Computed values

| Formula | Space group | System | Method | Remark | Result | measured |
|---|---|---|---|---|---|---|
| niobium vanadium nitride NbVN2 | P-6m2, no. 187 | (11-20) facet, 4.3 Å film | PET-OMat-S (machine-learned potential) | - | specific surface energy 2.11 J/m² | - |
| titanium orthosilicate(100) | C2/m, no. 12 | 4.4 Å film | DFT-r2SCAN | - | CBM depth below vacuum 4.29 eV | - |
| Sr2NCl | R-3m | O substituting for N, 25% O | DFT-PBEsol | - | calculated maximum bandgap in the neighbourhood of the Fermi energy 1.634 eV; calculated E_gap (HOMO-LUMO) 0.000 eV | - |
| LiAu2 | P-3m1 | neutral Li vacancy, under +1.2% of biaxial strain in the (0001) plane ({111} on the underlying cubic axes), 27-atom cell | DFT-PBEsol | doubtful | DOS within ~0.4 eV of EF 0.224 states/eV per atom | - |
| 6R-lead(II) iodide | R-3m, no. 166 | freestanding sheet, 1 layer | PBE+D3(BJ) | - | cleavage energy Ecl 0.19 J/m² | - |
| hexagonal zinc telluride(11-20) | P63mc, no. 186 | 8.7 Å film | DFT-PBE | - | CBM depth below vacuum 3.37 eV | ZnTe (F-43m): electron affinity 3.5 eV (approximate value) |
| ScInGa2O6 | R3 | - | HSEsol | - | calculated VBM–CBM gap 4.12 eV | - |
| calcium silver arsenide CaAgAs | P-62m, no. 189 | - | SevenNet-0 (machine-learned potential) | - | cell volume per atom 21.9 Å^3/atom | volume 21.32 Å³/atom (diffraction) |
| PbGe3TeSe3 | Cm | - | DFT-PBE | - | average distance from Ge to its 3 nearest neighbors 2.718 Å; average distance from Pb to its 3 nearest neighbors 2.981 Å | - |
| Zn2PBr | P3m1, no. 156 | point defect As_P, 1 in 9 | DFT-r2SCAN | - | energy of substitution 0.16 eV | - |
| W2MoS6 | Cm | sheet, 1 layer | HSE06@PBE | - | CBM depth below vacuum 3.51 eV | - |
| magnesium aluminum silicide MgAl2Si2 | P-3m1, no. 164 | (11-20) facet, 6.1 Å film | PET-OMat-S (machine-learned potential) | - | specific surface energy 0.87 J/m² | - |